DFT results

Task: estimate the r2SCAN+U result for cubic cobalt(II,III) oxide (remark: without LO-TO splitting).
Answer: highest optical phonon frequency at Γ 710 cm⁻¹
In the lab, it shows a highest zone-centre phonon of 690 cm⁻¹ (roughly, at room temperature, by Raman scattering, on a polycrystal).

Q: What does DFT-LDA give for delafossite CuInO2 in R-3m (remark: without LO-TO splitting)?
A: The highest optical phonon frequency at Γ is 682 cm⁻¹.
In experiments on it, the highest zone-centre phonon is 678 cm⁻¹ (3-layer polytype, powder, Raman).

Q: What does DFT (PBEsol) give for wurtzite cadmium selenide (remark: without LO-TO splitting)?
A: The highest optical phonon frequency at Γ is 184 cm⁻¹.

Q: What does BLYP give for scheelite-type barium tungstate in I41/a (remark: without LO-TO splitting)?
A: The highest optical phonon frequency at Γ is 887 cm⁻¹.
Experimentally, it has a highest zone-centre phonon of 926 cm⁻¹ (scheelite, single crystal, 300 K, Raman scattering).

Q: What does DFT (PBEsol) give for delafossite copper gallium oxide (remark: without LO-TO splitting)?
A: The highest optical phonon frequency at Γ is 705 cm⁻¹.
As measured, it has a highest zone-centre phonon of 729 cm⁻¹ (rhombohedral delafossite, Raman spectroscopy).

Task: estimate the LAK result for hcp Zn in P63/mmc (remark: without LO-TO splitting).
Answer: highest optical phonon frequency at Γ 172 cm⁻¹
Measurements on it find a highest zone-centre phonon of 4.57 THz (hcp, 80 K, Γ3+ mode).

Task: estimate the r2SCAN+rVV10 result for Nb2CAs MAX phase in P63/mmc (remark: without LO-TO splitting).
Answer: highest optical phonon frequency at Γ 606 cm⁻¹

Q: What does LAK give for rocksalt sodium bromide (remark: without LO-TO splitting)?
A: The highest optical phonon frequency at Γ is 144 cm⁻¹.
Experiment gives NaBr (Fm-3m) a highest zone-centre phonon of 135 cm⁻¹ (film, far-infrared transmission).

Task: estimate the rev-vdW-DF2 result for tetragonal sodium thiophosphate (remark: without LO-TO splitting).
Answer: highest optical phonon frequency at Γ 536 cm⁻¹
Experimentally, Na3PS4 (P-421c) has a highest zone-centre phonon of 570 cm⁻¹ (powder, 100 K, Raman).

Task: estimate the MS2 result for rocksalt lithium fluoride (remark: without LO-TO splitting).
Answer: highest optical phonon frequency at Γ 304 cm⁻¹
Experiment gives LiF (Fm-3m) a highest zone-centre phonon of 305.2 cm⁻¹.

Q: What does SCAN give for orthorhombic palladium diselenide (remark: without LO-TO splitting)?
A: The highest optical phonon frequency at Γ is 269 cm⁻¹.
As measured, it has a highest zone-centre phonon of 271.5 cm⁻¹ (orthorhombic puckered pentagonal layered, 300 K, Raman).

Q: What does optB88-vdW give for Mg3Al2Si3O12 in Ia-3d (remark: without LO-TO splitting)?
A: The highest optical phonon frequency at Γ is 1029 cm⁻¹.

Task: estimate the vdW-DF-cx result for monoclinic Ga2S3 in Cc (remark: without LO-TO splitting).
Answer: highest optical phonon frequency at Γ 388 cm⁻¹
Experiment gives it a highest zone-centre phonon of 411 cm⁻¹ (powder, infrared spectroscopy).

Q: What does vdW-DF3-opt2 give for sphalerite zinc telluride (remark: without LO-TO splitting)?
A: The highest optical phonon frequency at Γ is 175 cm⁻¹.
In the lab, it shows a highest zone-centre phonon of 176.8 cm⁻¹ (inelastic neutron scattering at room temperature).

Q: What does vdW-DF2 give for orthorhombic potassium thioantimonate in Cmc21 (remark: without LO-TO splitting)?
A: The highest optical phonon frequency at Γ is 329 cm⁻¹.
Experimentally, it has a highest zone-centre phonon of 390 cm⁻¹ (powder, Raman).

Q: What does DFT (PBEsol) give for spinel mercury chromium sulfide (remark: without LO-TO splitting)?
A: The highest optical phonon frequency at Γ is 377 cm⁻¹.

Task: estimate the vdW-DF-cx result for fluorite-type SrCl2 in Fm-3m (remark: without LO-TO splitting).
Answer: highest optical phonon frequency at Γ 184 cm⁻¹

Task: estimate the HSEsol result for tenorite (cupric oxide) (remark: without LO-TO splitting).
Answer: highest optical phonon frequency at Γ 698 cm⁻¹
As measured, CuO (C2/c) has a highest zone-centre phonon of 633.5 cm⁻¹ (monoclinic tenorite, powder, in situ Raman).

Q: What does BEEF-vdW give for cubic cobalt triantimonide in Im-3 (remark: without LO-TO splitting)?
A: The highest optical phonon frequency at Γ is 250 cm⁻¹.
As measured, it has a highest zone-centre phonon of 275 cm⁻¹ (skutterudite, infrared-active Fu mode, far-infrared reflection).

Q: What does BEEF-vdW give for diamond cubic Si in Fd-3m (remark: without LO-TO splitting)?
A: The highest optical phonon frequency at Γ is 510 cm⁻¹.
As measured, Si (Fd-3m) has a highest zone-centre phonon of 520 cm⁻¹ (Raman scattering).

Task: estimate the SCAN result for zinc-blende BP in F-43m (remark: without LO-TO splitting).
Answer: highest optical phonon frequency at Γ 823 cm⁻¹
Experimentally, it has a highest zone-centre phonon of 794 cm⁻¹ (zinc blende, 300 K, Raman scattering).

Task: estimate the DFT (PBE) result for layered perovskite strontium orthotitanate (remark: without LO-TO splitting).
Answer: highest optical phonon frequency at Γ 537 cm⁻¹
Measurements on it find a highest zone-centre phonon of 578 cm⁻¹ (powder, Raman).

Task: estimate the r2SCAN+rVV10, harmonic result for wurtzite CdS in P63mc (remark: without LO-TO splitting).
Answer: highest optical phonon frequency at Γ 300 cm⁻¹
Measurements on CdS (F-43m) find a highest zone-centre phonon of 246 cm⁻¹ (film, 4.1 nm, 100 K, in situ resonant Raman).

Q: What does MS2 give for scheelite-type barium molybdate (remark: without LO-TO splitting)?
A: The highest optical phonon frequency at Γ is 901 cm⁻¹.
Measurements on it find a highest zone-centre phonon of 892 cm⁻¹ (spontaneous Raman).